Crystal & Space group & System & Method & Remark & Result & lab value \\
\hline
Sr5CaAg4Zn2 & C2/m & at p = 8 GPa & r²SCAN & without LO-TO splitting & highest phonon wavenumber at q = 0 (without LO–TO splitting) 201 cm-1 & - \\
Zr2PdCu3Al2 & P3m1 & - & HSE06 & - & cell volume per atom 16 Å³ per atom & - \\
CdHgZn4S6 & P3m1 & - & PET-OMat-S+D3(BJ) (machine-learned potential) & - & second-order elastic constant C44 20.58 GPa; polycrystalline Poisson's ratio ν (Hill average) 0.340; polycrystalline longitudinal elastic wave velocity vl 4.508 km/s; transverse elastic wave velocity in the polycrystal 2.220 km/s; Debye temperature from elastic wave velocities 267.4 K & - \\
HfRuI2Br4 & C2/m & - & TM & doubtful: it includes the strain energy of another functional's geometry & energy relative to the composition-weighted average of HfRuI6 and HfRuBr6 in their P-31m forms 3.421 meV per atom & - \\
FeGa2Si & P63/mmc & (0001) in-plane biaxial strain of -3.6% & PET-OMat-S (machine-learned potential) & - & strain energy per atom 40.16 meV per atom; average in-plane stress (tensile positive) -13.82 GPa & - \\
Bi2O2Se & I4/mmm & - & PET-OMAD-S (machine-learned potential) & - & cell volume per atom 18 Å³ per atom & volume 18.49 Å³/atom (diffraction) \\
LiIrS2 & P-3m1 & - & r2SCAN+D3(BJ)-ATM & without LO-TO splitting & highest phonon wavenumber at q = 0 (without LO–TO splitting) 347 cm-1 & - \\
MgCdS2 & P4/mmm & - & PET-OMAD-S (machine-learned potential) & - & cell volume per atom 19 Å³ per atom & - \\
InSeO3F & P21/m & - & N12 & doubtful: it includes the strain energy of another functional's geometry & ΔHf -1.4 eV per atom & - \\
Ba2LaTaO6 & R-3 & (0001) in-plane biaxial strain of -2% & PBEsol & - & lowest zone-center optical phonon frequency (negative if imaginary) -61.71 cm-1; average ε∞ 4.736; isotropically averaged refractive index n(λ → ∞) 2.176; refractive index difference ne − no -0.028 & - \\
Na3In2GaO6 & P-31m & +1% axial strain in the [0001] direction & DD-PBE0 & - & theoretical Eg 4.8 eV & - \\
InPbI2Br & Cm & - & B1WC & - & theoretical Eg 2.3 eV & - \\